Computed values

With HSE06, we obtain for ZrIrAs in P-43m, cubic a computed VBM–CBM gap of 0.00 eV.
In experiments on PtS (P42/mmc), the density is 10.04 g/cm³ (300 K). Calculations on PtS in P42/m, tetragonal with r²SCAN yield a unit cell dimension a of 6.451 Å, a c-axis length of 6.617 Å, a mass density of 10.96 g/cm3 and an avg. NN distance r_NN of 2.325 Å.
With LDA, we obtain for SbTe3 in Cmcm, orthorhombic a density of states within about 0.2 eV of the Fermi energy of 0.492 states/eV per atom.
Calculations on CuCd2AlTe4 in I-42m, tetragonal with PBEsol yield an elastic tensor component C13 of 41.45 GPa, an elastic tensor component C33 of 65.73 GPa, an elastic tensor component C44 of 25.24 GPa, a ν_VRH of 0.331, an aggregate compressional wave velocity V_P of 3.608 km s⁻¹ and an isotropic aggregate V_S of 1.815 km s⁻¹.
In the lab, Y2O3 (Ia-3) shows a = 10.6 Å and a density of 5.03 g/cm³ (cubic, theoretical density). With r²SCAN, we obtain for C-type Y2O3 a unit cell dimension a of 10.61 Å, a mass density of 5.021 g/cm3, an avg. NN distance r_NN of 2.251 Å and a minimum nearest-neighbour distance for Y of 2.248 Å.
With r²SCAN, we obtain for Pb2SnSiSb4 in I-4, tetragonal (pressurized to 1.5 GPa) an atomic volume of 27.6 Å³/atom.
Calculations on BiAs7O12 in P1, triclinic with rev-vdW-DF2 yield a computed VBM–CBM gap of 2.52 eV.
In the lab, MgCu2SiS4 (Pmn21) shows a volume of 18.83 Å³/atom (293 K, diffraction). With MACE-MPA-0+D3(BJ) (machine-learned potential), we obtain for wurtz-stannite MgCu2SiS4 an atomic volume of 18.4 Å³/atom.
With r²SCAN, we obtain for PbGe9 in I-4m2 an atomic volume of 24.5 Å³/atom.
With r2SCAN+D3(BJ), we obtain for H2TeNF5 in P21, monoclinic (pressurized to 1.5 GPa) a direction-averaged hole mass m_h (harmonic mean) of 4.247 m_0.
With r²SCAN, we obtain for Ba2CoCuN2 in Pmmm a mass density of 6.114 g/cm3, an avg. NN distance r_NN of 2.165 Å, a unit cell dimension a of 3.640 Å, a lattice parameter b of 3.792 Å, a c-axis length of 8.364 Å and an average distance from the Ba site to its 4 nearest neighbors of 2.798 Å.
With r2SCAN+D3(BJ), we obtain for HfZr2S2Te4 in Cm, monoclinic (biaxial ε_∥ = +1.2%, (001) plane) a longest Zr–neighbour distance in the first coordination sphere of 2.923 Å and a strain component in the direction normal to (001) of -0.670 %.
Calculations on YRu2Hg3 in P6/mmm, hexagonal (with the lattice vectors of YRu2Zn3) with HSE06 yield a magnetization M of 0.30 μ_B/atom.
Calculations on CsRb2Ag3As2 in R-3m with HSE06 yield an atomic volume of 31.8 Å³/atom.
Calculations on rock-salt SrO (biaxial ε_∥ = +1%, (110) plane) with PET-OMAD-S (machine-learned potential) yield an E_strained − E_unstrained of 1.848 meV atom⁻¹ and an average of the two in-plane principal stresses (tension taken as positive) of 1.746 GPa.
With r2SCAN+D3(BJ), we obtain for InSb3S2Te4 in Pm, monoclinic (biaxial ε_∥ = +1%, (001) plane) an atomic volume of 30.1 Å³/atom.
With r²SCAN, we obtain for BaSr2CaZr2Ti2O12 in R3m, rhombohedral an electron band mass of 0.99 m_0.
With SevenNet-0 (machine-learned potential), we obtain for BaGdO6I in P312 a bulk modulus K of 71 GPa.
With r²SCAN, we obtain for Cs2Te5 in C2/m a Debye characteristic temperature from elastic data of 115.2 K.
In experiments on unstrained Ir (Fm-3m), the volume is 14.15 Å³/atom (diffraction). Calculations on fcc Ir (biaxial ε_∥ = -3%, (110) plane) with PBEsol yield an atomic volume of 13.5 Å³/atom.
Calculations on LuMn2Sn2 in I4/mmm, tetragonal (biaxial ε_∥ = -1.5%, (100) plane) with r²SCAN (remark: not the ground state) yield a density of states within about 0.2 eV of the Fermi energy of 0.646 states/eV per atom and a maximum local spin moment of 3.602 Bohr magnetons.
With rev-vdW-DF2, we obtain for CaSe in R-3m, rhombohedral an atomic volume of 37.5 Å³/atom.
Calculations on WRhCoCu in F-43m, cubic with PBEsol+SOC (remark: doubtful) yield a maximum local spin moment of 0.376 Bohr magnetons.
With PET-OMAD-S (machine-learned potential), we obtain for V2W2Mo3 in C2/m (remark: without LO-TO splitting) a maximum zone-center phonon frequency (no LO-TO splitting) of 274 1/cm.